Computed values

According to PBE, Ba2LaTaO6 (space group Amm2) has a formation energy per atom of -3.0 eV atom⁻¹.
According to PBE, hafnium tungsten selenide (HfWSe5) (space group I4mm, #107) has a formation energy per atom of -0.2 eV atom⁻¹.
According to PBEsol, GaB2Sb3 (space group P3m1, #156) has a formation energy per atom of 0.4 eV atom⁻¹.
According to SevenNet-0 (machine-learned potential), TiSn2S3Se3 (space group P3m1, #156) (remark: doubtful: it includes the strain energy of another functional's geometry) has a formation energy per atom of -0.6 eV atom⁻¹.
According to PET-MAD-S 1.6 (machine-learned potential), ordered Cs0.5K1.5Se3 (space group Cm, #8) has a formation energy per atom of -1.0 eV atom⁻¹.
According to PBE, Sr3P2As4I4 (space group P3m1, #156) has a formation energy per atom of -0.4 eV atom⁻¹.
According to optB88-vdW, Heusler LiAg2Sn has a formation energy per atom of -0.2 eV atom⁻¹.
According to SevenNet-l3i5 (machine-learned potential), lead cadmium telluride (PbCdTe2) (space group P3m1, #156) has a formation energy per atom of -0.4 eV atom⁻¹.
According to PBEsol, iron cobalt platinum boride (FeCoPt2B2) (space group Fmm2, #42) has a formation energy per atom of -0.1 eV atom⁻¹.
At the LDA level, NiIn3 intermetallic (space group Immm, #71) shows a formation energy per atom of -0.1 eV atom⁻¹.
Experimentally, GeO2 (P3121) has a formation enthalpy of -550 kJ/mol (298 K, thermochemical tables). According to PBEsol, α-quartz GeO2 (space group P3121, #152) has a formation energy per atom of -1.7 eV atom⁻¹.
At the PBEsol level, In3P2As (space group P3m1, #156) shows a formation energy per atom of -0.2 eV atom⁻¹.
At the PBE+U level, SrNiGeO4 (space group Pnma, #62) shows a formation energy per atom of -2.3 eV atom⁻¹.
At the LAK level, ordered Na0.25Li1.75O (space group Cm, #8) (remark: doubtful: it includes the strain energy of another functional's geometry) shows a formation energy per atom of -1.9 eV atom⁻¹.
At the PBEsol level, Cu2Co3Ni3 intermetallic (space group R-3m, #166) (remark: doubtful: it includes the strain energy of another functional's geometry) shows a formation energy per atom of 0.2 eV atom⁻¹.
According to AM05, sodium hafnium oxide (Na2Hf2O5) (space group P4/mmm, #123) (remark: doubtful: it includes the strain energy of another functional's geometry) has a formation energy per atom of -2.7 eV atom⁻¹.